Computed values

DFT-r2SCAN run on α-Sn (Fd-3m) finished: incompressibility = 43 GPa; vs expt.: bulk modulus 43 GPa (diamond cubic (alpha))
rVV10 run on PtS6F2 (C2/m) finished: V/N = 20 Å³ per atom
r2SCAN+rVV10 run on Na2TeBr3Cl3 (Cm) finished: V/N = 29 Å³ per atom
HISS run on B4P2BiSb (P-4m2) finished: elastic tensor component C13 = 67.68 GPa, elastic tensor component C33 = 281.7 GPa, elastic tensor component C44 = 137.1 GPa, ν_H = 0.154, longitudinal sound velocity v_l (polycrystalline) = 7.006 km s⁻¹, speed of sound (shear waves, polycrystal) = 4.479 km s⁻¹
DFT-PBEsol run on TaLaBa2O6 (R-3), biaxially strained by +1.2% in the (10-10) plane finished: V/N = 16 Å³ per atom
DFT-r2SCAN run on ZnO (P3m1) finished: V/N = 12 Å³ per atom; vs expt.: ZnO (P63mc): volume 11.90 Å³/atom (298 K, diffraction)
DFT-HSE06 run on MgHfZrAg (P4mm) finished: theoretical E_g = 0.0 eV
DFT-PBEsol run on BaCo2F6 (P-31m), +0.8% uniaxial strain along [11-20] finished: theoretical E_g = 0.3 eV
DFT-PBEsol run on Ba3Ca2SnS6 (C2) finished: V/N = 27 Å³ per atom
DFT-PBEsol run on ScNaH4 (Cmcm) finished: effective mass of electrons = 0.92 m0
DFT-PBEsol run on ZnNiSr2N (P4/mmm) finished: E_f = -0.4 eV per atom
SCAN run on ordered TiSSe0.5Te0.5 (P3m1) finished: electronic DOS in a window of about ±0.2 eV centered on the Fermi energy = 0.345 states/eV per atom
DFT (LDA) run on Li2Sc2Sr3O5Se2 (I4/mmm) finished: hole eff. mass (directional harmonic avg.) = 0.780 m0
N12 run on zinc-blende CdSe, under uniaxial strain of +3% in the [110] direction (remark: without LO-TO splitting) finished: highest optical phonon frequency at Γ = 162 cm^-1; vs expt.: unstrained CdSe (zincblende, F-43m): zone-centre TO phonon 169 cm⁻¹ (300 K)
WC run on chalcopyrite CuAlS2 (I-42d) finished: V/N = 18 Å³ per atom; vs expt.: volume 18.38 Å³/atom (diffraction)
DFT-r2SCAN run on Ca3MgCu2 (P4/mmm), +0.5% biaxial strain in the (100) plane finished: unit-cell edge length c = 11.95 Å, density = 2.980 g/cc, average nearest-neighbor distance = 3.134 Å, minimum first-shell distance around Ca = 3.049 Å, maximum distance from Ca to its first-shell neighbors = 3.088 Å